1. AlSb (F-43m): PET-OMAD-S (machine-learned potential) average volume per atom 29 Å³/atom; vs expt.: volume = 28.86 Å³/atom (diffraction)
2. LiGaSi (F-43m): DFT-PBEsol (remark: doubtful) a-axis length 5.862 Å, average nearest-neighbour interatomic distance 2.538 Å, mean Si–neighbor distance (4 nearest neighbors) 2.538 Å; vs expt.: a = 6.091 Å (diffraction)
3. beta-silicon nitride, neutral N vacancy (V_N) (site 2 of 2), 42-atom cell, Si-rich growth conditions: DFT-PBEsol ΔEf 3.5 eV
4. tetragonal NbTiO4 (I-4m2, no. 119): CHGNet 0.3.0 (machine-learned potential) average volume per atom 13 Å³/atom